Calculated properties

- Cd$_{3}$LiCsO$_{4}$ (space group Cm, monoclinic), (010) face, thickness t = 7.5 Å: MACE-MPA-0 (machine-learned potential) γ$_{surf}$ 0.61 J/m2
- RuNb$_{8}$, thin (101)-oriented layer, film thickness ~9 Å, {310}-oriented with respect to the parent cubic axes, Ta in place of the outermost Nb: vdW-DF3-opt1 vacuum work function 4.02 eV
- MnCa$_{2}$Br$_{6}$, two-dimensional structure: HSE06 E$_{vac}$ − E$_{CBM}$ 2.88 eV
- Cu$_{2}$Pt$_{3}$ (space group P4/m, tetragonal), neutral $\mathrm{v_{Cu}}$, supercell size: 30 atoms: r2SCAN N(E) within ~0.4 eV of E$_{F}$ 0.886 states/eV per atom
- Ga$_{2}$SrTe$_{4}$ (space group Cccm, orthorhombic): revPBE0 computed maximum gap around the Fermi energy 1.944 eV, computed ε(lowest unoccupied) − ε(highest occupied) 1.944 eV [lab value: Ga2SrTe4 (I4/mcm): band gap 0.93 eV (powder, 295 K, diffuse reflectance)]
- Bi2InO4F (space group C2/m), (010) surface, 8.5 Å film: SG4 computed direct band gap 1.821 eV
- Ba$_{4}$SbS$_{2}$ (space group P2$_{1}$/m, monoclinic), neutral $\mathrm{H_{i}}$, supercell size: 28 atoms: r2SCAN maximum displacement of a host atom from its unrelaxed position 0.123 Å
- CuAl2-type dichromium boride, (101) face, thickness t = 6.5 Å: PBEsol vacuum work function 4.34 eV [lab value: Cr2B (Fddd): work function 2.46 eV (extrapolated to 0 K from linear high-temperature dependence)]
- SnAg$_{2}$Ca (space group Pmmn, orthorhombic), (001) face, thickness t = 10.6 Å: r2SCAN N(E) within ~0.2 eV of E$_{F}$ 0.293 states/eV per atom
- MnTl$_{2}$GeCl$_{6}$ (space group R$\bar{3}$, rhombohedral): LDA (remark: not the ground state) magnetic moment per atom 0.50 μB/atom
- LuSBr (space group Pmmn, orthorhombic), $\mathrm{Cl_{S}}$, 1 in every 8 substituted: vdW-DF-C09 (remark: doubtful: it includes the strain energy of another functional's geometry) substitutional energy 0.87 eV
- BaCaO2 (space group Pnma, orthorhombic), Y replacing Ba (Y_Ba), site fraction 1/8: r2SCAN substitutional energy 0.42 eV
- Al$_{3}$Ga$_{2}$N$_{5}$ (space group I4/mmm, tetragonal), (001) face, thickness t = 10.3 Å: HSE06 γ$_{surf}$ 1.55 J/m2
- TaTi2O6 (space group P42/mnm), Cl substituting for O (site 1 of 2), 1 in 24: PBEsol substitutional energy 3.87 eV
- MnWN2 (space group P63/mmc), Sn substituting for W, 1 in 8: PBEsol (remark: doubtful) net spin magnetisation per cell 17.66 μB
- Cd3Se2Te (space group P31m), Sb substituting for Cd (next to 4 Se), 1 in 18: PBEsol (remark: doubtful: the moment doesn't fit the electron count, so bands are partly filled on this k-mesh) computed maximum gap around the Fermi energy 0.825 eV, computed ε(lowest unoccupied) − ε(highest occupied) 0.000 eV
- ditungsten boride (W$_{2}$B) (space group I4/mcm, tetragonal), $\mathrm{Ge_{W}}$, 1 in every 16 substituted: r2SCAN+SOC N(E) within ~0.4 eV of E$_{F}$ 0.453 states/eV per atom
- Nb4NiAs (space group P4/mcc), (101) surface, 5.8 Å film: HSE06 N(E) within ~0.2 eV of E$_{F}$ 0.727 states/eV per atom
- Sn$_{3}$GaSc$_{2}$ (space group I4$_{1}$/amd, tetragonal), (001) face, thickness t = 15.1 Å: r2SCAN+D3(BJ) vacuum work function 4.11 eV
- AgPt$_{2}$S$_{3}$ (space group P$\bar{3}$m1, trigonal), neutral $\mathrm{Pt_{Ag}}$, 36-atom supercell, referenced to the pure elements: r2SCAN E$_{f}$ 1.39 eV
- Sn$_{4}$TiSe$_{10}$ (space group C2/m, monoclinic): rVV10 wavenumber of the lowest-lying optical phonon at the Brillouin zone centre (negative if imaginary) -97.50 1/cm
- FrNa2SbS4 (space group I-42m), (100) surface, 7.3 Å film: PBEsol ionisation energy 5.92 eV
- PdBaGe$_{3}$, thin (100)-oriented layer, roughly 9 angstroms thick: HSEsol computed E$_{gap}$ 0.00 eV
- Sc2Ge3S3Te3 (space group R3m), Pb substituting for Sc (3-fold site), 1 in 6: vdW-DF2 (remark: doubtful: it includes the strain energy of another functional's geometry) substitutional energy 2.24 eV
- chalcopyrite CuBS2, Zn substituting for B, 1 in 10: PBEsol substitutional energy 0.05 eV
- Fe2O3 (space group R-3c), Sb substituting for Fe, 1 in 16: r2SCAN (remark: doubtful: the cells may be in different spin or electronic states, so their differences needn't come from the stated change) substitutional energy -6.48 eV
- KNaTiF6 (space group P312), neutral Ti interstitial, 27-atom cell, from the pure elements: PBEsol E$_{f}$ 1.13 eV
- alpha-PbO2-type germania (space group Pbcn, orthorhombic): rigid-ion Morse (force field) bulk modulus B 277 GPa [lab value: bulk modulus 256 GPa (powder, diamond-anvil X-ray diffraction)]
- Sc$_{6}$As$_{2}$Te$_{3}$Se (space group P$\bar{1}$, triclinic), $\mathrm{Cl_{Te}}$ (site 1 of 2), 1 in every 9 substituted: PBEsol N(E) within ~0.4 eV of E$_{F}$ 0.505 states/eV per atom
- A15 Mo3Si (space group Pm-3n): WC N(E) within ~0.4 eV of E$_{F}$ 0.458 states/eV per atom
- PdCo$_{4}$Sc$_{5}$ (space group P4/mmm, tetragonal), (101) face, thickness t = 9.1 Å: HSE06 vacuum work function 3.31 eV
- Al$_{2}$Cu$_{5}$ (space group R$\bar{3}$m, rhombohedral): BEEF-vdW N(E) within ~0.2 eV of E$_{F}$ 0.271 states/eV per atom